{"compound": "Si: the Si(001) surface with 1 B, 1 P and 1 H added, and 1 Si removed, structure 25a201", "method": "PBEsol", "energy from the start [eV]": -1.32}
{"compound": "LiAlO2", "space_group": "C2/c", "method": "DFT-r2SCAN", "formation energy [eV per atom]": -2.95, "experiment": "LiAlO2 (P41212): formation enthalpy = -1188 kJ/mol (298.15 K, isoperibol solution calorimetry)"}
{"compound": "GdLa3O6", "space_group": "P3m1", "method": "DFT-r2SCAN", "formation energy [eV per atom]": -3.67}
{"compound": "AuYTe", "space_group": "F-43m", "system": "(110) facet", "method": "r2SCAN+rVV10", "surface energy [J/m²]": 0.54}
{"compound": "Cd2P3Cl", "space_group": "C2/c", "method": "r2SCAN+rVV10", "formation energy [eV per atom]": -0.50}
{"compound": "defect chalcopyrite Ga2ZnTe4", "space_group": "I-4", "system": "(100) facet", "method": "DFT-r2SCAN", "surface energy [J/m²]": 0.40}
{"compound": "Ta2NbBi", "space_group": "P4/mmm", "method": "r2SCAN+rVV10", "volume [Å³ per atom]": 21.8}
{"compound": "wolframite TaInO4", "method": "DFT-HSE06", "calculated band gap [eV]": 5.32}
{"compound": "V2MgCa3O9", "space_group": "P-3c1", "method": "DFT-r2SCAN", "formation energy [eV per atom]": -3.00}
{"compound": "AuAcH2", "space_group": "Fm-3m", "system": "(111) facet", "method": "r2SCAN+rVV10", "surface energy [J/m²]": 0.82}
{"compound": "β-CaB4O7", "method": "DFT-r2SCAN", "formation energy [eV per atom]": -2.80, "experiment": "CaB4O7 (P21/c): formation enthalpy = -3.013 eV/atom (298 K)"}
{"compound": "SmAu4Al8", "space_group": "I4/mmm", "method": "DFT-r2SCAN", "formation energy [eV per atom]": -0.37}